1. Fe3CoB4 [Amm2], point defect C_i×, 24-atom simulation cell: PBEsol average DOS within approximately ±0.4 eV of the Fermi level 0.636 states/eV per atom, spin polarization ratio near the Fermi energy -20.21 %, net magnetic moment of the simulation cell (spin only) 4.598 Bohr magnetons, highest spin magnetic moment among all atomic sites 0.810 Bohr magnetons
2. perovskite barium zirconium trisulfide [Pnma], (100) facet, 3.5 Å thick film: r2SCAN electron affinity χ 4.0 eV
3. WMoTe4 [Cm]: PBE+D3(BJ) mean interlayer spacing ⟨d⟩ 6.841 angstrom
4. InTe [Fm-3m]: r2SCAN cell volume per atom 30 Å3/atom; vs measured: volume = 29.22 Å³/atom (diffraction)
5. Cd8Se7Te [P1], point defect V_Cd× (site 7 of 8), 32-atom simulation cell: PBE theoretical largest energy gap near the Fermi level 0.604 eV, theoretical HOMO-LUMO energy gap ΔE_HL 0.000 eV
6. C54-titanium disilicide: LDA cell volume per atom 14 Å3/atom; vs measured: volume = 14.14 Å³/atom (diffraction)
7. AuGe2 [Fm-3m], (311) facet, 3.7 Å thick film: PET-MAD-S 1.6 (machine-learned potential) γ_surf 0.7 J m-2
8. GeSb2Se2Te2 [R3m], sheet, 1 layer: LDA (remark: doubtful: it includes the strain energy of another functional's geometry) ΔH_f -0.1 eV/atom
9. In8Sb7As [Fmm2]: PBEsol+D3 cell volume per atom 34 Å3/atom
10. indium(II) selenide [R3m]: PET-OMAD-S+D3(BJ) (machine-learned potential) cell volume per atom 27 Å3/atom
11. Co2NiSi6 [I4/mmm], point defect Pt_Ni, site fraction 1/5: r2SCAN average DOS within approximately ±0.4 eV of the Fermi level 0.219 states/eV per atom
12. MgBeO2 [P3m1], (11-20) facet, 10.5 Å thick film: SevenNet-l3i5 (machine-learned potential) γ_surf 0.4 J m-2
13. Cd2Hg2Cl3I5 [Pmm2], point defect Au_Hg (next to 4 I), site fraction 1/4: PBE+D3(BJ) unit cell dimension a 4.218 angstrom, b-axis lattice constant 4.329 angstrom, c-axis length 22.95 angstrom, mean dopant–neighbour distance over the 4 closest atoms 2.734 angstrom, relative change in volume per atom -1.296 %
14. MoFeCuMg [P4mm], (110) surface, 3.7 Å film: PBEsol mean nearest-neighbour (NN) spacing 2.480 angstrom, slab thickness between the outermost nuclei 2.351 angstrom, minimum distance between any two atoms 2.363 angstrom
15. wurtzite AlN [P63mc]: LDA ΔH_f -1.8 eV/atom; vs measured: formation enthalpy = -318 kJ/mol (298.15 K)
16. YVO4 [I41/amd], (110) surface, 7.5 Å film: PBEsol mean nearest-neighbour (NN) spacing 1.801 angstrom, slab thickness between the outermost nuclei 6.951 angstrom, minimum distance between any two atoms 1.697 angstrom